First-principles data

DFT (r2SCAN) run on Mn2Co4Ga in P2_1/m, monoclinic finished: ΔE_f = -0.15 eV atom⁻¹
DFT (r2SCAN) run on ThC in P-62m, hexagonal finished: volume = 18.6 Å3/atom; vs experiment: ThC (Fm-3m): volume 24.46 Å³/atom (diffraction)
DFT (PBEsol) run on NbNiC in P4/mmm, tetragonal finished: B_0 = 261 GPa
DFT (r2SCAN) run on YRh6H12 in R-3 finished: ΔE_f = -0.19 eV atom⁻¹
DFT (r2SCAN) run on La3Sn in P6_3/mmc, hexagonal finished: net spin moment = 0.00 μB per atom
DFT (r2SCAN) run on TiMn2Rh in P4/mmm finished: mass per unit volume = 7.52 g/cm^3, ΔE vs. competing phases = 78 meV per atom, cohesive energy = 4.52 eV atom⁻¹, N(E_F) = 0.51 per eV per atom
HSEsol run on Cs3MgInSn3 in P2_12_12_1, orthorhombic finished: ΔE_f = -0.26 eV atom⁻¹
DFT (r2SCAN) run on infinite-layer CaCuO2 finished: net spin moment = 0.00 μB per atom